Hf5Sn3O in P63/mcm was studied in DFT-r2SCAN, where its volume per atom equals 19.0 Å³/atom. LiGe3SbTe5 in R3m, rhombohedral was studied in DFT-r2SCAN, where its volume per atom equals 28.1 Å³/atom. Within r²SCAN+rVV10, Bi4Sb3Te in Pm is found to have a volume per atom of 32.5 Å³/atom. 4H-BaRhO3 in P63/mmc was studied in DFT-r2SCAN, where its volume per atom equals 13.8 Å³/atom. Experimentally, it has a volume of 13.78 Å³/atom (diffraction). Ca4ZrTi3Ge4O20 in P-1, triclinic was studied in DFT-r2SCAN, where its volume per atom equals 12.3 Å³/atom. Within DFT-r2SCAN, VReO4 in C2/m, monoclinic is found to have a volume per atom of 10.3 Å³/atom. Y2FeC2 in Pnma was studied in DFT-r2SCAN, where its volume per atom equals 15.5 Å³/atom. Na2Mo2O7 in Cmce was studied in DFT-HSE06, where its volume per atom equals 14.5 Å³/atom. Sr2Ta2O7 in C2/m was studied in DFT-r2SCAN, where its volume per atom equals 17.8 Å³/atom. In experiments on Sr2Ta2O7 (Cmc21), the volume is 13.84 Å³/atom (diffraction). chalcopyrite CuBS2 was studied in DFT-r2SCAN, where its volume per atom equals 14.1 Å³/atom. Within DFT-r2SCAN, Sr2Sn in Pnma is found to have a volume per atom of 38.3 Å³/atom. In experiments on it, the volume is 37.95 Å³/atom (diffraction). TbSnTe in P4/nmm, tetragonal was studied in DFT-r2SCAN, where its volume per atom equals 28.3 Å³/atom.